With DFT (PBEsol), we obtain for Ca2Nb2SnGe (Cmcm) (+1% uniaxial strain along [010]) a calculated band gap of 0.00 eV. Calculations on Zr4RhPdP2 (Pm) with PET-OMat-S (machine-learned potential) yield a bulk modulus of 144 GPa. Calculations on NiCo2Ge2 (Pmma) with PET-OMat-S (machine-learned potential) yield a bulk modulus of 173 GPa. With DFT (r2SCAN), we obtain for MnNi5Fe2 (I4/mmm) (-3% (001) biaxial strain) a magnetic moment of 1.52 μB per atom. Calculations on InB3N4 (Cm) with rev-vdW-DF2 yield a lowest optical phonon at the zone centre (negative if imaginary) of 56.10 cm⁻¹. With DFT (PBEsol), we obtain for ordered Mg0.875Zn0.125 (P-6m2) ([1-100] axis strained uniaxially by +1%) (remark: doubtful) a density of states within about 0.2 eV of the Fermi level of 0.329 states/eV per atom. With PET-OMAD-S (machine-learned potential), we obtain for BaIn6Sn2 (P4/mmm) (remark: doubtful: it relaxed to a cell whose proportions differ from the given one's by over 8%; without LO-TO splitting) a highest zone-center phonon of 142 cm⁻¹. With TPSS, we obtain for cubic KCdF3 a formation energy of -2.41 eV per atom. Calculations on Bi2Sb4Se9 (P-1) with B1WC yield a calculated smallest direct gap of 0.638 eV. With HSE12s, we obtain for AsTe2 (P-3m1) a calculated band gap of 0.00 eV. Calculations on Pb2SnS3 (Immm) (started as Imm2) with RPA@r2SCAN (remark: doubtful: it includes the strain energy of another functional's geometry) yield an energy relative to the Immm structure of 0.11 meV/atom. Calculations on NbIr2Co (Amm2) with hybrid DFT (HSE06) yield a density of states within about 0.2 eV of the Fermi level of 0.289 states/eV per atom. Calculations on InGaAl5P7 (R3m) (under biaxial strain of +2% in the (0001) plane, other dimensions fixed) with r2SCAN+rVV10 yield a hole mass (harmonic mean over directions) of 0.403 m_e. With DFT (PBEsol), we obtain for Zn2AlNSe2 (Cmc21) (remark: without LO-TO splitting) a highest zone-center phonon of 746 cm⁻¹. Calculations on alpha-CaF2 (-3% (110) biaxial strain) with HSE06+BSE yield a binding energy of the lowest direct exciton of 1.294 eV, an energy of the lowest bright exciton of 8.375 eV and a refractive index at 589 nm with excitons of 1.576. As measured, unstrained CaF2 (Fm-3m) has an exciton binding energy of 1 eV (single crystal, from exciton peak to conduction band bottom, spectra accuracy about 0.6 eV, X-ray emission/quantum yield spectra). As measured, unstrained CaF2 (fluorite, Fm-3m) has a refractive index of 1.431 (at 760.8 nm, 293 K). With WC, we obtain for inverse Heusler Mn2CoAl (remark: doubtful) a largest spin moment on one atom of 2.386 μB. With HSE06+D3, we obtain for C8H6Cl2N2 (Pca2_1) a volume of 11.5 Å³ per atom. In the lab, C8H6Cl2N2 (Pca21) shows a volume of 11.31 Å³/atom (293 K, diffraction). With hybrid DFT (HSE06), we obtain for ordered Cd0.2Hg0.8Se (I-4) (under biaxial strain of -4.5% in the (001) plane, other dimensions fixed) a calculated smallest direct gap of 0.242 eV. With HISS, we obtain for CrCo4Ga3 (P4/mmm) (at 12 GPa) a density of states within about 0.2 eV of the Fermi level of 0.320 states/eV per atom, a spin polarisation near the Fermi level of -26.03 % and a largest spin moment on one atom of 2.210 μB. Calculations on TaMoN2 (P-6m2) with RPA@r2SCAN yield a formation energy of -0.73 eV per atom. Calculations on CaN6 (P2_1/m) with DFT (PBEsol) yield a static dielectric constant of 8.6. With DFT (r2SCAN), we obtain for Sc5Rh4Cu (P4/mmm) (sheared by +1.5% between the [100] and [001] axes) a density of states within about 0.2 eV of the Fermi level of 0.403 states/eV per atom, an energy relative to the unstrained cell of 0.602 meV/atom and a shear stress of 0.805 GPa. Calculations on Ta6WSi (Pm-3) with DFT (PBEsol) yield a density of states within about 0.2 eV of the Fermi level of 0.779 states/eV per atom, a shear modulus (Hill average) of 89.24 GPa, a Young's modulus (Hill average) of 235.6 GPa, an elastic constant C11 of 361.0 GPa, an elastic constant C12 of 146.9 GPa and an elastic constant C44 of 79.01 GPa. With SevenNet-0 (machine-learned potential), we obtain for Rb2TeO4 (I4/mmm) (remark: without LO-TO splitting) a highest zone-center phonon of 656 cm⁻¹. With HSEsol, we obtain for Rh3ReAs4 (Pm) (+1% (001) biaxial strain) a volume of 15.1 Å³ per atom. With DFT (r2SCAN), we obtain for cubic In2Ge2O7 (+0.75% (111) biaxial strain) an electron effective mass of 0.22 electron masses. Calculations on CaPt2GaSi (P4/nmm) with DFT (r2SCAN) yield a volume of 18.0 Å³ per atom. With DFT (r2SCAN), we obtain for Ru2Rh4Ni5 (P-1) a density of states within about 0.4 eV of the Fermi level of 1.387 states/eV per atom. Calculations on YNbS4 (C2/c) with MACE-MPA-0 (machine-learned potential) yield a volume of 22.0 Å³ per atom. Calculations on Co2Cu7 (P-31m) with MACE-MPA-0 (machine-learned potential) (remark: without LO-TO splitting) yield a highest zone-center phonon of 214 cm⁻¹. Calculations on UPTe (I4/mmm) with hybrid DFT (HSE06) (remark: doubtful: it includes the strain energy of another functional's geometry) yield a formation energy of -1.06 eV per atom. With DFT (LDA), we obtain for Mg2CdGeS4 (Cm) (+2% (001) biaxial strain) a density of states within about 0.2 eV of the Fermi level of 0.023 states/eV per atom.